DFT results

Calculations on intermetallic Ni₂Sn₃ in P6₃/mmc with PET-OMAD-S (machine-learned potential) yield a bulk modulus B_0 of 102 GPa. Calculations on Y₂FeZnC (yttrium iron zinc carbide) in P4/mmm (+3.6% strain along the [110] axis, no transverse cell relaxation) with HSE06 hybrid DFT yield a calculated band-gap energy of 0.00 eV. Calculations on AsSeCl in P3m1 with AFQMC yield a cohesive energy per atom of 2.694 eV/atom. Calculations on W₄S₆TeSe in Cm with r2SCAN+D3(BJ) (remark: doubtful) yield an electron effective mass m* of 0.55 m0. Calculations on Zr₂Te (zirconium telluride) in P3̄m1 with SevenNet-l3i5 (machine-learned potential) yield a ΔH_f of -0.50 eV/atom. Calculations on LaAgSb (lanthanum silver antimonide) in I4₁md with DFT (PBEsol) yield a density of states N(E) averaged over approximately E_F ± 0.2 eV of 0.664 states/eV per atom, an unscreened plasma energy averaged over polarisation directions of 2.614 eV, a Drude ħω_p (ab-plane component) of 2.855 eV, an intraband plasma frequency ω_p (E ∥ c) of 2.047 eV, a direction-averaged ρλ of 23.55 10⁻¹⁶ Ω m² and a ρ_0λ within the basal plane of 19.68 10⁻¹⁶ Ω m². With DFT (PBEsol), we obtain for La3Au3SbP2H3 in R3 (on the lattice of La3Au3SbAs2H3) a minimum optical phonon frequency ω_min at the Γ point (imaginary modes negative) of 50.92 cm^-1. Calculations on Sn₃TeS₂Se₃ in P3m1 with r2SCAN meta-GGA yield a density of states N(E) averaged over approximately E_F ± 0.2 eV of 0.141 states/eV per atom. With DFT (PBEsol), we obtain for BaMg3La2 in P4/mmm (-4.5% uniaxial strain along [110]) (remark: without LO-TO splitting) a highest-frequency Γ mode without LO–TO splitting of 218 cm^-1. With optB88-vdW, we obtain for WHf₃Te₈ (tungsten hafnium telluride) in P6̄m2 a minimum optical phonon frequency ω_min at the Γ point (imaginary modes negative) of -32.36 cm^-1. Calculations on InAl₂N₃ (indium aluminum nitride) in P3̄m1 (under uniaxial strain of +3% in the [11̄00] direction) with rMS-RPBEl yield an energy relative to the unstrained structure of 8.684 meV atom⁻¹ and an axial stress under uniaxial loading (tensile positive) of 9.256 GPa. Calculations on SrAuSb (strontium gold antimonide) in P6̄m2 with HSE06 hybrid DFT yield a ΔH_f of -0.94 eV/atom. With DFT (PBEsol), we obtain for HfTiSe₄ (hafnium titanium selenide) in Pmn2₁ (in the unit cell of HfTiS₄) a density of states N(E) averaged over approximately E_F ± 0.4 eV of 0.345 states/eV per atom. With mTASK, we obtain for HfPt₂Se₄Te₂ in P3̄m1 (in the unit cell of TiPt₂Se₄Te₂) a calculated band-gap energy of 0.00 eV. Calculations on MgSnN₂ (magnesium tin nitride) in I4̄2d with DFT (PBEsol) yield an electron effective mass m* of 0.13 m0. With r2SCAN meta-GGA, we obtain for intermetallic PtCu₂Al₄ in Cmmm (remark: without LO-TO splitting) a highest-frequency Γ mode without LO–TO splitting of 379 cm^-1. With HSE06 hybrid DFT, we obtain for Pt₂P₃N in P2₁ a calculated band-gap energy of 0.81 eV. Calculations on β-SiC (shear strain of +1.5% between the [110] and [001] directions) with r2SCAN meta-GGA yield a calculated direct band gap of 4.958 eV. When unstrained SiC (3C, F-43m) is measured, the smallest direct gap is 6.0 eV (298 K). Calculations on Li₄Se₃S in P3m1 (shear strain of +1.8% between the [0001] and [112̄0] directions) with HSE06 hybrid DFT yield a calculated direct band gap of 1.334 eV, an energy relative to the unstrained structure of 0.125 meV atom⁻¹ and a τ_shear of 0.150 GPa. With DFT (PBEsol), we obtain for Sc₄Ti₂MgZnN₂ in I4/mmm a bulk modulus B_0 of 120 GPa. With HSEsol, we obtain for anti-B-sesquioxide-type Mg3N2 in C2/m a calculated band-gap energy of 2.77 eV. In the lab, Mg3N2 (Ia-3) shows a band gap of 2.8 eV. With DFT (PBEsol), we obtain for Be4Zn4S5Se3 in P3m1 a calculated band-gap energy of 2.05 eV. With r2SCAN-L, we obtain for Sc₃GaO (scandium gallium oxide) in Pmmm a density of states N(E) averaged over approximately E_F ± 0.2 eV of 0.535 states/eV per atom. Calculations on intermetallic Ta₂W₃Ru₄ in P3̄m1 with MACE-MPA-0 (machine-learned potential) yield an elastic modulus C44 of 38.45 GPa, a Poisson's ratio (Voigt–Reuss–Hill average) of 0.435, a polycrystalline longitudinal sound velocity of 4.337 km/s, an aggregate shear-wave velocity V_S of 1.468 km/s and an elastic Debye temperature θ_D of 199.4 K. Calculations on Nb₂As (niobium arsenide) in I4/mmm with PET-OMat-S (machine-learned potential) yield a volume of 17.5 A^3/atom. Calculations on intermetallic V₄WRu in Cmmm with MS-PBEl (remark: doubtful: it includes the strain energy of another functional's geometry) yield a ΔH_f of -0.27 eV/atom. Calculations on CuBTeSe in Cc with r2SCAN meta-GGA yield a volume of 19.2 A^3/atom. Calculations on MgZn5SSe5 in Pm with MACE-MPA-0+D3(BJ) (machine-learned potential) yield a ΔH_f of -0.80 eV/atom. Calculations on LaRh₂Si₂N in I4/mmm ((100) in-plane biaxial strain of +3%) with HSE06 hybrid DFT yield a volume of 16.1 A^3/atom. With mBEEF, we obtain for HfTiAu2 in P4mm (at 10 GPa) a volume of 16.6 A^3/atom. With DFT (PBEsol), we obtain for Rb₂LiScF₆ (rubidium lithium scandium fluoride) in Fm3̄m a ΔH_f of -3.35 eV/atom. With PET-OMAD-S (machine-learned potential), we obtain for intermetallic BaAu₂In₂ in I4/mmm an elastic modulus C44 of 22.90 GPa, a Poisson's ratio (Voigt–Reuss–Hill average) of 0.376, a polycrystalline longitudinal sound velocity of 2.872 km/s, an aggregate shear-wave velocity V_S of 1.279 km/s and an elastic Debye temperature θ_D of 146.0 K.